crystal & symmetry & functional & volume [Å³ per atom] & observed \\
\hline
GePd$_{6}$Si$_{2}$ & P-62m & PET-OMat-S (machine-learned potential) & 14.8 & - \\
zincblende cadmium monosulfide & F-43m & PET-OMAD-S (machine-learned potential) & 24.7 & volume = 24.81 Å³/atom (diffraction) \\
CIn$_{2}$O & P3m1 & PBE & 17.1 & - \\
HfSSe & P2/m & r2SCAN+D3(BJ) & 23.7 & - \\
O$_{8}$Si$_{2}$SnTi & Pm & rigid-ion Morse (force field) & 9.7 & - \\
O$_{4}$RuZr & I4$_{1}$md & SevenNet-0 (machine-learned potential) & 12.1 & - \\
nickelous oxide & P4$_{2}$/mmc & rigid-ion Morse (force field) & 11.8 & NiO (Fm-3m): volume = 9.08 Å³/atom (diffraction) \\
AlInN$_{2}$ & P3m1 & PBE+D3 & 13.0 & - \\
cerium oxytelluride & I4/mmm & PBE & 21.1 & volume = 21.38 Å³/atom (diffraction) \\
Br$_{2}$Cl$_{2}$Ti & P2 & PET-MAD-S 1.6+D3(BJ) (machine-learned potential) & 27.4 & - \\
LaNbO4 & I41/a & PBEsol & 13.9 & LaNbO4 (C2/c): volume = 13.85 Å³/atom (diffraction) \\
magnesium orthostannate & Pbam & SevenNet-l3i5 (machine-learned potential) & 11.5 & - \\
HfN$_{2}$W & P-6m2 & PBEsol & 10.8 & - \\
LiAgSe & P21 & PET-OMat-S (machine-learned potential) & 19.2 & - \\
ZrTiO4 & C2/m & PBE & 13.3 & - \\
Sc2O3 & C2/m & r2SCAN & 12.0 & Sc2O3 (Ia-3): volume = 11.89 Å³/atom (296 K, diffraction) \\
MgS$_{5}$Zn$_{4}$ & R3m & LDA & 19.3 & - \\
PdPtSi$_{2}$ & Pmn2$_{1}$ & PET-OMat-S (machine-learned potential) & 15.2 & - \\
monoclinic indium(II) selenide & - & r2SCAN+D3(BJ) & 26.8 & - \\
dhcp palladium & - & PET-MAD-S 1.6 (machine-learned potential) & 14.9 & Pd (Fm-3m): volume = 14.75 Å³/atom (diffraction) \\
Pb$_{3}$Se$_{2}$Te & C2/c & r2SCAN & 31.3 & - \\
Al$_{2}$MgO$_{8}$Sc$_{2}$Zn & Imm2 & SevenNet-l3i5 (machine-learned potential) & 11.0 & - \\
LaNb$_{2}$O$_{8}$Y & C2 & MACE-MPA-0 (machine-learned potential) & 13.6 & - \\
AlAsInP & Pm & PET-OMAD-S (machine-learned potential) & 24.0 & - \\
AlAs$_{3}$GaIn & Imm2 & PBEsol & 24.6 & - \\
AuBiO$_{3}$ & Ama2 & SevenNet-l3i5 (machine-learned potential) & 15.5 & - \\
As$_{2}$Ga$_{2}$In$_{3}$P$_{3}$ & R3m & MACE-MPA-0 (machine-learned potential) & 25.6 & - \\
ZrSSe & P3m1 & PBE+D3(BJ) & 23.1 & - \\
alpha-elemental tin & - & PBE & 37.2 & volume = 34.19 Å³/atom (diffraction) \\
hexagonal gadolinium sesquioxide & P-3m1 & SevenNet-0 (machine-learned potential) & 14.5 & Gd2O3 (Ia-3): volume = 15.80 Å³/atom (293 K, diffraction) \\
HgY & Pm-3m & PBE & 25.9 & volume = 24.92 Å³/atom (diffraction) \\
GeSi & Ama2 & MACE-MPA-0 (machine-learned potential) & 21.7 & - \\